{"formula": "wurtzite indium(III) nitride", "experiment": "volume = 15.39 Å³/atom (diffraction)", "xc": "DFT (LDA)", "mean atomic volume [Å³ per atom]": 15}
{"formula": "YGaAl2N4", "sg": "P-42m", "xc": "DFT (PBEsol)", "C13 [GPa]": 140.1, "C33 [GPa]": 221.7, "C44 [GPa]": 74.55, "VRH Poisson's ratio": 0.341, "longitudinal sound velocity v_l (polycrystalline) [km/s]": 7.354, "polycrystalline transverse sound velocity [km/s]": 3.611}
{"formula": "GeSiTi2", "sg": "#12", "xc": "PET-OMAD-S (machine-learned potential)", "isotropic shear modulus μ (Hill approximation) [GPa]": 37.49, "Young's modulus (Voigt–Reuss–Hill average) [GPa]": 102.4, "VRH Poisson's ratio": 0.365, "longitudinal sound velocity v_l (polycrystalline) [km/s]": 5.663, "polycrystalline transverse sound velocity [km/s]": 2.610, "θ_D from elastic constants [K]": 356.4}
{"formula": "NaS4V2", "sg": "#10", "case": "in the unit cell of NaCr2S4", "xc": "hybrid DFT (HSE06)", "calculated bandgap energy [eV]": 0.0}
{"formula": "Al2O6SrZr", "sg": "#164", "xc": "DFT (PBE)", "orientationally averaged effective hole mass (harmonic average) [m₀]": 1.473}
{"formula": "BiHf2Pb2Sr2", "sg": "#9", "case": "shear strain of +1.5% between the [001] and [010] directions", "xc": "DFT (PBE)", "average DOS within approximately ±0.4 eV of the Fermi level [states/eV per atom]": 0.731, "ΔE vs. the undeformed cell [meV per atom]": 0.258, "shear stress [GPa]": 0.182}
{"formula": "AgPd3Zn4", "sg": "#166", "xc": "DFT (PBEsol)", "unit-cell edge length a [angstrom]": 5.680, "c-axis lattice parameter [angstrom]": 12.33, "ρ [g/cm^3]": 9.959, "mean nearest-neighbour distance [angstrom]": 2.629, "smallest first-neighbour distance of silver [angstrom]": 2.629, "distance from Ag to its farthest first-shell neighbor [angstrom]": 2.840}
{"formula": "TaWMoP3", "sg": "Amm2", "case": "-1.2% uniaxial strain along [100]", "xc": "DFT (PBEsol)", "distance from W to its farthest first-shell neighbor [angstrom]": 2.457, "average Poisson strain [%]": 0.453}
{"formula": "zirconium tetraiodide", "sg": "#215", "xc": "CHGNet 0.3.0+D3(BJ) (machine-learned potential)", "mean atomic volume [Å³ per atom]": 45}
{"formula": "γ′-Co3Ta", "case": "(111) biaxial strain, ε = +3%", "xc": "DFT (PBE)", "average DOS within approximately ±0.2 eV of the Fermi level [states/eV per atom]": 0.995, "mean Fermi velocity ⟨v_F⟩ [10⁵ m/s]": 2.458}
{"formula": "Al2SeTe", "sg": "#160", "xc": "PET-OMAD-S+D3(BJ) (machine-learned potential)", "mean atomic volume [Å³ per atom]": 26}
{"formula": "Ag5PS4Cl2", "sg": "Amm2", "case": "-0.8% biaxial strain in the (010) plane", "experiment": "unstrained Ag5PS4Cl2 (Amm2): band gap = 2.71 eV (powder, UV-vis-NIR diffuse reflectance)", "xc": "DFT (PBE)", "calculated bandgap energy [eV]": 1.4}
{"formula": "NbO10Ta3", "sg": "#6", "xc": "DFT (LDA)", "orientationally averaged effective hole mass (harmonic average) [m₀]": 1.985}
{"formula": "Ru2Si", "sg": "#194", "case": "at 3 gigapascals", "xc": "DFT (PBE)", "average DOS within approximately ±0.2 eV of the Fermi level [states/eV per atom]": 1.283, "spin polarization near the Fermi level [%]": -11.50, "largest local magnetic moment (spin contribution) [Bohr magnetons]": 0.370}
{"formula": "AlInN2", "sg": "#156", "experiment": "Al0.5In0.5N (alloy, wurtzite, P63mc): optical gap = 2.56 eV (film, sputtered on sapphire, degenerate n-type 10^20-10^21 cm-3, Burstein-Moss shifted)", "xc": "HSE06@PBE", "calculated bandgap energy [eV]": 1.3}
{"formula": "GeSi2Sn", "sg": "#25", "xc": "DFT (LDA)", "mean atomic volume [Å³ per atom]": 23}